DFT results

ScV3O9 in C2/c was studied in HSE06, where its magnetization M equals 0.00 Bohr magnetons per atom.
Ti3MgN in #221 was studied in r2SCAN, where its magnetization M equals 0.00 Bohr magnetons per atom.
Within r2SCAN, Si2C2H3Cl5 in #2 is found to have a magnetization M of 0.00 Bohr magnetons per atom.
Within r2SCAN, Li2PbF6 in P-31m is found to have a magnetization M of 0.00 Bohr magnetons per atom.
FeGe in #123 was studied in r2SCAN, where its magnetization M equals 0.00 Bohr magnetons per atom. Measurements on FeGe (cubic B20, P213) find a saturation moment per atom of 0.5 μB.
Ti5P3 in P63/mcm was studied in r2SCAN (remark: the magnetic order is undecided), where its magnetization M equals 0.13 Bohr magnetons per atom.
IrFeMn2P2 in #26 was studied in r2SCAN, where its magnetization M equals 0.00 Bohr magnetons per atom.
Within r2SCAN, In5Ir2Sr in #71 is found to have a magnetization M of 0.00 Bohr magnetons per atom.